Computed values

According to vdW-DF-cx, ordered Mg0.5Cd0.5S (Cm, no. 8) has a calculated band gap E_g of 2.13 eV.
According to HSE03, Cd2SeTe2Zn (Cm, no. 8) has a calculated band gap E_g of 1.37 eV.
At the HSE06 level, the Cu2I4Zn(101) surface (I-42m, no. 121) (21.3 Å thick layer) shows a calculated band gap E_g of 3.23 eV. When Cu2I4Zn (I-42m) is measured, the band gap is 3.1 eV (film, optical absorption).
At the HSE06 level, PdAuAl4 (P4/mmm) shows a calculated band gap E_g of 0.00 eV.
According to LDA, the AgAlCd2O4(100) surface (I-42m, no. 121) (10.1 Å thick layer) has a calculated band gap E_g of 0.22 eV.
According to HSE06, AuBaScTe3 (P21/m, no. 11) has a calculated band gap E_g of 0.78 eV.
At the LDA level, AlBiNi2Ti2 (I-42d, no. 122) shows a calculated band gap E_g of 0.50 eV.
According to PBEsol, a (010) slab of C3Si2W (thickness t ≈ 14 Å (ordered-cell indices), Ge substitution at the outermost C sites) has a calculated band gap E_g of 0.00 eV.
According to OFR2, V3Al (Pm-3n) has a calculated band gap E_g of 0.00 eV. Measurements on it find a band gap of 0 eV (A15, a metal, no gap).
At the HSE06 level, ordered BaMg0.75Cd0.25 (Im-3m, no. 229) shows a calculated band gap E_g of 0.00 eV.
At the HSE06 level, the AgAlCoTi(110) surface (P4mm, no. 99) (12.1 Å thick layer) shows a calculated band gap E_g of 0.00 eV.
At the MVS level, a (001) slab of F3Pb (t ≈ 9 Å, outermost F atoms replaced with Br) shows a calculated band gap E_g of 2.73 eV.